Calculated properties

Ti2Bi5S12 in C2/m
functional: MACE-MPA-0 (machine-learned potential)
volume: 24.6 Å3/atom

ordered Ba0.5Sr0.5Zn2O3 in #12
functional: MACE-MPA-0+D3(BJ) (machine-learned potential)
volume: 13.1 Å3/atom

AlB2N3 in #156, -0.5% strain applied along the [11-20] axis
functional: DFT (PBEsol)
volume: 7.4 Å3/atom

W2SnS3Se3 in #8, -0.8% (001) biaxial strain
functional: PET-OMat-S+D3(BJ) (machine-learned potential)
volume: 20.4 Å3/atom

SrLa2AlO in P4/mmm
functional: MACE-MPA-0 (machine-learned potential)
volume: 25.7 Å3/atom

rock-salt CdO
functional: DFT (PBEsol)
volume: 12.9 Å3/atom
measured: volume 12.95 Å³/atom (diffraction)

CsIrS2 in #194
functional: vdW-DF-cx
volume: 21.7 Å3/atom

Cu2HgPbS4 in #121, external pressure of 4 GPa
functional: hybrid DFT (HSE06)
volume: 21.1 Å3/atom

SbTe2 in C2/m
functional: rVV10
volume: 35.4 Å3/atom

RhPd in P3m1
functional: rev-vdW-DF2
volume: 14.6 Å3/atom

GaAl2N2As in I-4m2
functional: DFT (r2SCAN)
volume: 14.1 Å3/atom

Fe2CuAl3 in #123, +0.75% strain applied along the [110] axis
functional: PET-OMat-S (machine-learned potential)
volume: 12.3 Å3/atom

ScPdP in F-43m
functional: DFT (PBEsol)
volume: 17.3 Å3/atom

LaSc2Ga2N5 in #166
functional: DFT (r2SCAN)
volume: 11.8 Å3/atom

ordered Mg0.25Cd0.25Zn0.5Te in #121
functional: PET-OMAD-S (machine-learned potential)
volume: 30.8 Å3/atom

AgSc4AlSe8 in #111
functional: DFT (PBEsol)
volume: 27.5 Å3/atom

BaSrZn in #123
functional: DFT (LDA)
volume: 35.8 Å3/atom

MgMoO4 in C2/c
functional: DFT (PBEsol)
volume: 11.3 Å3/atom
measured: MgMoO4 (C2/m): volume 13.23 Å³/atom (293 K, diffraction)

Ba3Sn2O7 in #65, -1% (001) biaxial strain
functional: DFT (r2SCAN)
volume: 15.4 Å3/atom

Sm2O2S in #164
functional: MACE-MPA-0 (machine-learned potential)
volume: 18.0 Å3/atom
measured: volume 17.56 Å³/atom (diffraction)

CdZn2SeTe2 in P2
functional: hybrid DFT (HSE06)
volume: 26.0 Å3/atom

Sr2ZnTe2F2 in #115, +2.4% (100) biaxial strain
functional: DFT (LDA)
volume: 23.4 Å3/atom

Zr5Zn in P-62m
functional: DFT (PBEsol)
volume: 20.9 Å3/atom

Li2GaBSe4 in #82
functional: optB86b-vdW
volume: 20.7 Å3/atom

monoclinic AlNbO4
functional: SOGGA
volume: 11.7 Å3/atom

Sr4CaTe5 in I4/mmm
functional: DFT (PBEsol)
volume: 35.1 Å3/atom

AlGaSe5 in I-4, at 1.5 GPa
functional: r2SCAN+D3(BJ)-ATM
volume: 23.3 Å3/atom

Cd3STe2 in #186
functional: PET-OMAD-S (machine-learned potential)
volume: 30.9 Å3/atom

GaAl2P3 in #119
functional: PET-OMat-S (machine-learned potential)
volume: 20.9 Å3/atom

RuRhGa2 in #123
functional: DFT (r2SCAN)
volume: 13.5 Å3/atom

Ni5SiAs in #123
functional: SCAN+rVV10
volume: 11.3 Å3/atom

ordered Cu2ZnGeSe2.5S1.5 in #1
functional: DFT (r2SCAN)
volume: 20.5 Å3/atom